LaMnSi2 (Cmcm) (+3.6% biaxial strain in the (100) plane) was studied in PBE, where its mean atomic volume equals 19.3 Å³ per atom. As measured, unstrained LaMnSi2 (Cmcm) has a volume of 18.86 Å³/atom (293 K, diffraction).
Within MACE-MPA-0 (machine-learned potential), cubic TiS$_2$ (+1.5% biaxial strain parallel to (001)) is found to have a mean atomic volume of 20.3 Å³ per atom. Experimentally, unstrained TiS2 (C2/m) has a volume of 39.12 Å³/atom (diffraction).
Within PBEsol, orthorhombic Fe3 Pd2 Re3 (Amm2) is found to have a mean atomic volume of 13.1 Å³ per atom.
Pb2BiNbO6 (Amm2) was studied in r2SCAN+rVV10, where its mean atomic volume equals 16.5 Å³ per atom.
orthorhombic O6 Si2 Zr1 (C222) was studied in SevenNet-l3i5 (machine-learned potential), where its mean atomic volume equals 17.6 Å³ per atom.
FePtNi2 (Pmma) was studied in PET-OMat-S (machine-learned potential), where its mean atomic volume equals 12.4 Å³ per atom.
Within PBE, rhombohedral C2 Ti1 V1 (R$\bar{3}$m) (+2% biaxial strain parallel to (11$\bar{2}$0)) is found to have a mean atomic volume of 9.8 Å³ per atom.
rhombohedral ordered Sn$_{0.25}$Ge$_{0.125}$Si$_{0.625}$ (R3m) (-1% biaxial strain parallel to (100)) was studied in PBEsol, where its mean atomic volume equals 23.4 Å³ per atom.
trigonal C4 Ta1 Zr5 (P3m1) was studied in PBE, where its mean atomic volume equals 15.5 Å³ per atom.
Within PET-MAD-S 1.6 (machine-learned potential), rhombohedral Ba1 Bi1 Hf1 P1 (R3m) is found to have a mean atomic volume of 28.7 Å³ per atom.
orthorhombic O5 Ta2 (Cmmm) (-1.2% biaxial strain parallel to (010)) was studied in PET-MAD-S 1.6 (machine-learned potential), where its mean atomic volume equals 13.6 Å³ per atom. As measured, unstrained O5 Ta2 (Pmmm) has a volume of 12.73 Å³/atom (diffraction).
Within PBEsol, tetragonal Si3 Sr5 (I4/mcm) (+0.5% biaxial strain parallel to (001)) is found to have a mean atomic volume of 31.3 Å³ per atom. In the lab, unstrained Si3 Sr5 (I4/mcm) shows a volume of 32.17 Å³/atom (298 K, diffraction).
Within PET-OMat-S (machine-learned potential), tetragonal As2 Ba2 O2 Zn3 (I4/mmm) is found to have a mean atomic volume of 19.9 Å³ per atom.
Within r²SCAN, tetragonal Ge1 Sc2 Se2 Te2 (I$\bar{4}$m2) (+2% biaxial strain parallel to (001)) is found to have a mean atomic volume of 27.1 Å³ per atom.
tetragonal H4 Hf1 V2 (I4$_1$/a) (-0.5% biaxial strain parallel to (001)) was studied in PBE, where its mean atomic volume equals 8.2 Å³ per atom.
fluorite-type ScH2 (Fm-3m) (+2% biaxial strain in the (001) plane) was studied in PET-OMAD-S (machine-learned potential), where its mean atomic volume equals 9.0 Å³ per atom. As measured, unstrained ScH2 (Fm-3m) has a volume of 9.12 Å³/atom (diffraction).
rhombohedral S4 Se3 Zn7 (R3m) was studied in r²SCAN, where its mean atomic volume equals 20.9 Å³ per atom.
orthorhombic Cs2 Mn1 O2 (Ibam) was studied in PBE+U, where its mean atomic volume equals 24.9 Å³ per atom.
Within r²SCAN, hexagonal Co2 K1 Zn9 (P6/mmm) (under 3 GPa) (remark: doubtful: the cell's symmetry or starting geometry may have kept it from a lower structure) is found to have a mean atomic volume of 16.4 Å³ per atom.
Within PBEsol, LiPt2S3 (R-3m) is found to have a mean atomic volume of 18.6 Å³ per atom.
monoclinic Re1 V4 W3 Zr4 (C2/m) (+2% uniaxial deformation along [100]) was studied in PBE, where its mean atomic volume equals 17.6 Å³ per atom.
rhombohedral Cl1 Cu1 F1 H1 (R3m) was studied in PBE+D3(BJ), where its mean atomic volume equals 17.4 Å³ per atom.
Within PBEsol, tetragonal Au2 La1 Mn1 (P4/mmm) is found to have a mean atomic volume of 20.1 Å³ per atom.
Within MACE-MPA-0 (machine-learned potential), monoclinic ordered Ba$_{0.5}$Sr$_{0.5}$Sb$_2$O$_6$ (P2/m) (-2.25% biaxial strain parallel to (001)) is found to have a mean atomic volume of 15.3 Å³ per atom.
orthorhombic O4 Ta1 W1 (Cmmm) was studied in PBEsol, where its mean atomic volume equals 11.3 Å³ per atom.
Within PBE, TmMnB3C (Pbam) is found to have a mean atomic volume of 9.0 Å³ per atom.
hexagonal Al1 B3 N4 (P$\bar{6}$m2) (under 6 GPa) was studied in MACE-MPA-0+D3(BJ) (machine-learned potential), where its mean atomic volume equals 9.4 Å³ per atom.
Within MACE-MPA-0 (machine-learned potential), tetragonal Hf1 O4 V1 (P$\bar{4}$m2) is found to have a mean atomic volume of 10.5 Å³ per atom.
rhombohedral ordered ScIn$_{0.5}$Al$_{0.5}$O$_3$ (R3) (under 4 GPa) was studied in WC, where its mean atomic volume equals 10.9 Å³ per atom.
Within PET-OMAD-S (machine-learned potential), rhombohedral ordered Mg$_{0.5}$Zn$_{0.5}$Te (R$\bar{3}$m) is found to have a mean atomic volume of 24.3 Å³ per atom.
Within LDA, wurtzite CdSe (P6$_3$mc) (relaxed from Cmc2_1) is found to have a mean atomic volume of 26.9 Å³ per atom. Experimentally, CdSe (P63mc) has a volume of 28.05 Å³/atom (diffraction).
Hf2ZrTiO8 (P-42m) (-1.2% biaxial strain in the (001) plane) was studied in PW91, where its mean atomic volume equals 10.9 Å³ per atom.